Simulation summary

MACE-MPA-0 (machine-learned potential) run on Ba3PbSn2O9 (space group P-3m1) (remark: without LO-TO splitting) finished: top optical phonon = 669 cm⁻¹
LDA run on Ru6Al4SiGe (space group No. 12), -0.5% strain applied along the [100] axis finished: computed band gap = 0.00 eV
HSE06 run on Na2MgHgF6 (sodium magnesium mercury fluoride) (space group No. 146), R3-type order, 77% pairs of dissimilar atoms finished: computed band gap = 4.79 eV
r2SCAN-L run on ZrTe (zirconium telluride) (space group No. 187) finished: computed band gap = 0.00 eV
PBEsol run on UIrSi (uranium iridium silicide) (space group No. 62), (001) biaxial strain, ε = +0.5% finished: computed band gap = 0.00 eV
HSE06+D3 run on SiSe2 (space group No. 164) finished: volume = 21.6 Å³ per atom [experimental value: SiSe2 (Ibam): volume 28.28 Å³/atom (diffraction)]
G0W0+BSE run on C4H8N2O3 (space group P21), at 3 GPa finished: binding energy of the lowest direct exciton = 2.745 eV, energy of the lowest bright exciton = 6.598 eV, refractive index at 589 nm with excitons = 1.650
r2SCAN+SOC run on Pd5Cu3 intermetallic (space group No. 123), sheared by +1.5% between the [100] and [001] axes finished: density of states within about 0.2 eV of the Fermi level = 0.916 states/eV per atom
PET-OMat-S (machine-learned potential) run on BaAgZn6 (space group P4/mmm) (remark: doubtful: the cell is unstable against strain in DFT) finished: elastic constant C11 = 72.89 GPa, elastic constant C12 = 19.26 GPa, elastic constant C13 = 38.24 GPa, elastic constant C33 = 60.00 GPa, elastic constant C44 = 0.22 GPa
optPBE-vdW run on C15 CaNi2 (space group No. 227) finished: Poisson's ratio (Hill average) = 0.303, longitudinal speed of sound in a polycrystal = 5.115 km/s, transverse speed of sound in a polycrystal = 2.720 km/s, elastic Debye temperature = 362.0 K
PBEsol run on wolframite InNbO4, (001) biaxial strain, ε = +1% finished: hole mass (harmonic mean over directions) = 1.959 m_e, energy relative to the unstrained cell = 1.786 meV/atom, mean in-plane stress, positive in tension = 2.649 GPa
PBEsol run on Y2ZnMnO6 (yttrium zinc manganese oxide) (space group No. 12), spin-polarized, FM finished: lattice constant a = 9.276 Å, lattice constant b = 5.283 Å, lattice constant c = 5.356 Å, density = 5.996 g/cm³, mean distance to the nearest neighbour = 1.964 Å, β of the conventional cell = 123.7 °
rev-vdW-DF2 run on In3Se2S (space group No. 156) (remark: doubtful: the gap is so narrow that the bands may be inverted) finished: mean electron mass = 0.07 electron masses
r2SCAN-L run on Ti3Ta5 (space group P4/mmm) finished: density of states within about 0.2 eV of the Fermi level = 1.932 states/eV per atom
PBEsol run on Zr2Fe2Ir4CoNi3Ga4 (space group No. 42) finished: density = 12.10 g/cm³, mean distance to the nearest neighbour = 2.551 Å, lattice constant a = 7.944 Å, lattice constant b = 7.953 Å, lattice constant c = 13.70 Å, mean distance from the Zr site to its 12 nearest neighbours = 2.753 Å
PBEsol run on CaMgGe (calcium magnesium germanide) (space group No. 189) finished: volume = 22.6 Å³ per atom
r2SCAN run on Ca2RhZnO6 (space group C2/m) finished: volume = 11.6 Å³ per atom
B3LYP run on Mg4CdHgTe6 (magnesium cadmium mercury telluride) (space group No. 1) finished: volume = 35.6 Å³ per atom
rev-vdW-DF2 run on AsFBr2 (space group No. 8), using the AsFCl2 cell parameters finished: mean distance to the nearest neighbour = 2.116 Å, mean distance from the Br site to its first shell of neighbours = 2.416 Å
HSE06+D3 run on CS2 (space group Cmce), at 0.5 GPa finished: computed smallest direct gap = 4.023 eV, hole mass (harmonic mean over directions) = 1.295 m_e, median energy of the optical transitions = 5.277 eV
DD-PBE0 run on ordered Cd0.75Hg0.25Se (space group No. 160) finished: computed band gap = 0.69 eV
PET-MAD-S 1.6 (machine-learned potential) run on RhGe2 (rhodium germanide) (space group No. 225) finished: longitudinal speed of sound in a polycrystal = 4.157 km/s, transverse speed of sound in a polycrystal = 1.239 km/s, elastic Debye temperature = 163.9 K
HSE06 run on MoS2 (molybdenum sulfide) (space group No. 136) finished: density of states within about 0.2 eV of the Fermi level = 0.413 states/eV per atom
EAM (force field) run on FeCoPdNi intermetallic (space group No. 10), (001) biaxial strain, ε = +1% finished: energy relative to the unstrained cell = 2.189 meV/atom, mean in-plane stress, positive in tension = 2.775 GPa
rVV10 run on C8H2Cl4O4 (space group C2/m), at 4.5 GPa finished: volume = 11.9 Å³ per atom
HSE06 run on Mg2Sc2Ti intermetallic (space group No. 139) finished: computed band gap = 0.00 eV
PET-OMat-S (machine-learned potential) run on LaSeF (space group P63/mmc), +2% biaxial strain in the (0001) plane finished: energy relative to the unstrained cell = 9.005 meV/atom, mean in-plane stress, positive in tension = 3.262 GPa
HSE06+D3(BJ) run on Hf3ZrS5Te3 (space group No. 156), (0001) biaxial strain, ε = +1.6% finished: computed band gap = 0.26 eV
HSE06 run on Fe6Al2SnPb3 intermetallic (space group No. 44), at p = 9 GPa finished: computed band gap = 0.00 eV
r2SCAN run on Zr3NbAl2C2 (zirconium niobium aluminum carbide) (space group No. 156), (0001) biaxial strain, ε = +1% finished: strain normal to the (0001) plane = -0.710 %
PBEsol run on EuNi intermetallic (space group No. 63) finished: energy of formation = -0.21 eV per atom
r2SCAN run on Ca3Ag3AsP2 (space group No. 174) finished: lowest optical phonon at the zone centre (negative if imaginary) = 68.57 cm⁻¹